DFT results

Calculations on a neutral oxygen interstitial in cubic HfO3Sr (supercell size: 40 atoms) with DFT (PBE) yield a largest shift of a host atom of 0.388 Å. With HSE06@PBE, we obtain for the (100) surface of B3NP2 (Imm2) (9.0 Å film) an electron affinity of 4.16 eV. Calculations on Cd substituting for In in InAlO2 (P63/mmc) (1 in 8) with r2SCAN meta-GGA (remark: doubtful: it includes the strain energy of another functional's geometry) yield a substitution energy of 0.64 eV. Calculations on a 2D slab of 2H-I2Pb (4L) with DFT-LDA yield a cleavage energy of 0.17 J/m2. With HSE06@PBE, we obtain for CLi (Immm, No. 71) a calculated band gap of 4.63 eV. Calculations on the (001) surface of PdSeS (P21/c) (8.5 Å film) with DFT (PBEsol) yield a surface energy of 0.62 J/m2. With PET-OMat-S+D3(BJ) (machine-learned potential), we obtain for In6SSe5 (Cm, No. 8) a bulk modulus of 27 GPa. With RPBE, we obtain for hexagonal close-packed Ru(0001) (t_film = 12.9 Å) a density of states within about 0.2 eV of the Fermi level of 1.073 states/eV per atom. Calculations on AsIMg2(11-20) (R3m, No. 160) (t_film = 6.7 Å) with PW91 yield an ionization energy of 4.95 eV. Calculations on a silicon-on-bismuth substitution (site 3 of 4) in ordered BiI0.75Br0.25 (Cm, No. 8) (1 out of 12) with BLYP+D3 yield a net spin moment of the cell of 0.998 μB and a largest spin moment on one atom of 0.327 μB. Calculations on a 2D slab of SSeW (Cm, No. 8) (2L) with DFT-LDA (remark: doubtful) yield an electron affinity of 4.11 eV. Calculations on a 2D slab of IPZn2 (R3m, No. 160) (3L) with PBE+D3(BJ) (remark: doubtful) yield an ionization energy of 4.43 eV. Calculations on a cadmium-on-aluminum substitution in alpha-AlF4Rb (P4/mbm, No. 127) (1 out of 4) with MS2 yield a net spin moment of the cell of 1 μB and a largest spin moment on one atom of 0.239 μB. Calculations on the (100) surface of PdNiSi2 (Pmn21) (10.2 Å film) with DFT (PBEsol) yield a mean distance to the nearest neighbour of 2.298 Å, a distance between the film's outermost nuclei of 8.404 Å and a shortest distance between two atoms of 2.204 Å. With DFT (PBEsol), we obtain for an arsenic-on-germanium substitution (9-fold site) in GeHfSiTi (Pm, No. 6) (x_As = 12.5%) a density of states within about 0.4 eV of the Fermi level of 0.364 states/eV per atom. Calculations on the (11-20) surface of ScAlO3 (R3c) (7.6 Å film) with DFT (PBEsol) yield a surface energy of 1.60 J/m2. With PBE+rVV10L, we obtain for a niobium-on-molybdenum substitution in GeMoSi3W (P4mm, No. 99) (1 out of 4) (remark: doubtful: it includes the strain energy of another functional's geometry) a substitution energy of 0.00 eV. With r2SCAN meta-GGA, we obtain for the (0001) surface of β-Sn3N4 (P63/m) (6.9 Å film) an electron affinity of 5.46 eV. Calculations on an oxygen-on-nitrogen substitution (next to 3 Ge and 1 Mg) in GeMgN2 (R3m, No. 160) (1 out of 14) with DFT (PBEsol) yield a lattice constant a of 3.240 Å, a lattice constant c of 16.11 Å, a mean distance from the doped site to its 4 nearest neighbours of 2.108 Å and a change in volume per atom of 1.986 %. Calculations on Ge2Si4W3(100) (C2/m, No. 12) (t_film = 16.0 Å) with DFT (PBE) yield a surface energy of 2.07 J/m2. With DFT (PBEsol), we obtain for the (010) surface of TaNbO5 (P21/m) (9.6 Å film) a surface energy of 0.80 J/m2. With r2SCAN meta-GGA, we obtain for an antimony-on-tellurium substitution (next to 1 Mg and 3 Zn) in ordered Mg0.25Zn0.75Te (Amm2, No. 38) (25% Sb-doped, under -0.75% (001) epitaxial strain) a calculated widest gap near the Fermi level of 1.230 eV and a calculated gap between filled and empty levels of 0.000 eV. Experimentally, undoped Mg0.25Zn0.75Te (alloy, F-43m) has a band gap of 2.4 eV (UV-vis-NIR transmittance). Calculations on Ge2ScSi2V(010) (Amm2, No. 38) (t_film = 7.3 Å) with DFT (PBE) yield a calculated band gap of 0.00 eV. With LAK, we obtain for a sheet of In5GaTe2Se4 an electron affinity of 3.88 eV.